Calculated properties

Q: What does DFT-LDA give for TiPdNi$_{2}$Si$_{4}$ (Pm) (biaxially strained by -1% in the (001) plane)?
A: The a is 5.583 Å, the cell length b is 2.924 Å, the cell length c is 6.387 Å, the volumetric mass density is 6.117 g/cm^3, the average distance from each atom to its closest neighbor is 2.358 Å and the smallest first-neighbour distance of titanium is 2.495 Å.

Task: estimate the PET-MAD-S 1.6 (machine-learned potential) result for BiGa$_{3}$Al$_{2}$N$_{6}$ (P3m1).
Answer: lowest optical phonon frequency at Γ (imaginary shown as negative) 45.13 cm-1

Task: estimate the MACE-MPA-0 (machine-learned potential) result for Sr2RuZrO6 (I4/m) (remark: without LO-TO splitting).
Answer: ω$_{max}$(Γ) 720 cm-1

Q: What does DFT (PBE) give for Ta$_{3}$W$_{2}$Pt$_{5}$ (P4/mmm) (biaxially strained by -2.25% in the (001) plane)?
A: The D(E) averaged from about 0.2 eV below to about 0.2 eV above E$_{F}$ is 0.662 states/eV per atom, the ΔE vs. the undeformed cell is 23.74 meV atom⁻¹ and the average of the two in-plane principal stresses (tension taken as positive) is -11.01 GPa.

Q: What does rev-vdW-DF2 give for W$_{3}$Mo (P2/m)?
A: The volume per atom is 15.9 A^3/atom.

Q: What does r2SCAN meta-GGA give for Ga$_{3}$N$_{2}$P (P6$_{3}$mc) (3 GPa)?
A: The D(E) averaged from about 0.4 eV below to about 0.4 eV above E$_{F}$ is 0.049 states/eV per atom.

Task: estimate the r2SCAN meta-GGA result for Ga$_{4}$PAs$_{3}$ (R3m).
Answer: calculated energy band gap 0.87 eV
Measurements on Ga4PAs3 (alloy, F-43m) find a band gap of 1.72 eV (film, photoluminescence).

Q: What does DFT (PBE) give for SrAl$_{2}$Ge$_{2}$ (P$\bar{3}$m1)?
A: The D(E) averaged from about 0.2 eV below to about 0.2 eV above E$_{F}$ is 0.115 states/eV per atom.

Task: estimate the r2SCAN meta-GGA result for PdAuPb$_{4}$ (I422) (biaxially strained by -2.4% in the (001) plane).
Answer: volume per atom 24.6 A^3/atom

Task: estimate the PET-OMAD-S (machine-learned potential) result for Ga$_{3}$NPAs (P3m1) (biaxially strained by +3.6% in the (11$\bar{2}$0) plane).
Answer: ΔE vs. the undeformed cell 21.43 meV atom⁻¹ and average of the two in-plane principal stresses (tension taken as positive) 4.827 GPa

Q: What does PET-MAD-S 1.6 (machine-learned potential) give for Al$_{2}$SbAs (P$\bar{4}$m2)?
A: The volume per atom is 26.1 A^3/atom.

Q: What does MS2 give for cubic lanthanum aluminum oxide (-3% uniaxial deformation along [001])?
A: The volume per atom is 10.6 A^3/atom.
In experiments on unstrained LaAlO3 (Pm-3m), the volume is 11.08 Å³/atom (diffraction).

Task: estimate the r²SCAN+rVV10 result for titanium(IV) sulfide (P$\bar{3}$m1) (biaxially strained by +3% in the (0001) plane).
Answer: lowest optical phonon frequency at Γ (imaginary shown as negative) 130.8 cm-1

Q: What does MACE-MPA-0 (machine-learned potential) give for Lu$_{2}$CdS$_{4}$ (Fd$\bar{3}$m)?
A: The longitudinal wave speed c$_{L}$ in a polycrystal is 4.082 km/s, the transverse elastic wave velocity in the polycrystal is 1.959 km/s and the Debye temperature from elastic constants is 225.3 K.

Task: estimate the DFT-LDA result for LaY (P$\bar{6}$m2) (2 GPa).
Answer: D(E) averaged from about 0.2 eV below to about 0.2 eV above E$_{F}$ 1.541 states/eV per atom

Q: What does DFT (PBE) give for ZrTa (P4/mmm)?
A: The formation energy from the elements is 0.21 eV/atom.

Task: estimate the HSE06 hybrid DFT result for La$_{2}$TiFeO$_{6}$ (P4/mmm).
Answer: largest on-site spin moment 1.565 μB

Q: What does DFT (PBEsol) give for LaBiAl$_{2}$O$_{6}$ (P4$_{2}$/mcm)?
A: The volumetric mass density is 7.651 g/cm^3, the average distance from each atom to its closest neighbor is 2.020 Å, the a is 5.319 Å and the cell length c is 7.638 Å.

Task: estimate the SCAN result for CsPbCl2Br (P4/mmm) (-1% uniaxial strain along [100]).
Answer: conduction-band effective mass 0.21 m₀

Q: What does WC give for CoCuSi$_{4}$ (R$\bar{3}$m)?
A: The D(E) averaged from about 0.2 eV below to about 0.2 eV above E$_{F}$ is 0.276 states/eV per atom.

Task: estimate the r2SCAN meta-GGA result for HgZn$_{3}$S$_{2}$Se$_{2}$ (P3m1).
Answer: volume per atom 22.6 A^3/atom

Q: What does DFT (PBEsol) give for Cd$_{2}$SSe (P$\bar{4}$m2)?
A: The calculated energy band gap is 0.68 eV.

Task: estimate the DFT-LDA result for Sn$_{2}$SeTe$_{3}$ (P$\bar{6}$m2) (remark: doubtful: it includes the strain energy of another functional's geometry).
Answer: formation energy from the elements -0.06 eV/atom

Task: estimate the PET-MAD-S 1.6+D3(BJ) (machine-learned potential) result for rhombohedral GaLaO$_{3}$ (biaxially strained by +2.4% in the (0001) plane).
Answer: lowest optical phonon frequency at Γ (imaginary shown as negative) 73.79 cm-1

Q: What does MS2 give for gallium orthoniobate (Cmmm) (biaxially strained by +1.5% in the (001) plane)?
A: The calculated energy band gap is 1.83 eV.

Task: estimate the DFT-LDA result for HgZnTe$_{2}$ (R3m) (remark: doubtful).
Answer: Voigt–Reuss–Hill shear modulus 18.09 GPa, Hill-averaged Young's modulus 48.36 GPa, elastic stiffness constant C$_{11}$ 75.94 GPa, elastic stiffness constant C$_{12}$ 37.73 GPa, elastic stiffness constant C$_{13}$ 33.14 GPa and elastic stiffness constant C$_{33}$ 85.54 GPa

Task: estimate the DFT (PBEsol) result for CdMnS2 (Cm) (+2.4% uniaxial strain along [100]).
Answer: volume per atom 23.0 A^3/atom

Task: estimate the r2SCAN meta-GGA result for InGa2Al3N6 (Cm) (+0.5% uniaxial strain along [001]).
Answer: a 16.68 Å, cell length b 3.188 Å, cell length c 5.219 Å, volumetric mass density 5.019 g/cm^3, average distance from each atom to its closest neighbor 1.915 Å and smallest first-neighbour distance of nitrogen 1.852 Å

Q: What does DFT (PBE) give for NbCrN$_{2}$ (P$\bar{6}$m2) (remark: doubtful)?
A: The spin polarization P close to the Fermi level is 72.93 %.

Q: What does DFT-LDA give for CoNi$_{2}$ (P$\bar{3}$m1) (shear strain of +2.25% between the [1$\bar{1}$00] and [0001] directions)?
A: The D(E) averaged from about 0.2 eV below to about 0.2 eV above E$_{F}$ is 1.195 states/eV per atom, the ⟨v$_{F}$⟩ is 3.068 10⁵ m/s, the spin polarization P close to the Fermi level is -74.26 % and the largest on-site spin moment is 1.756 μB.

Task: estimate the DFT (PBEsol) result for NaAuC$_{2}$N$_{2}$ (R$\bar{3}$) ((0001) biaxial strain, ε$_{∥}$ = +1%, ε$_{⊥}$ = 0).
Answer: ΔE vs. the undeformed cell 0.207 meV atom⁻¹ and average of the two in-plane principal stresses (tension taken as positive) 0.385 GPa

Task: estimate the r2SCAN meta-GGA result for a 2D form of In$_{6}$Se$_{5}$S (remark: doubtful).
Answer: m$_{h}$* (harmonic average over directions) 6.454 m₀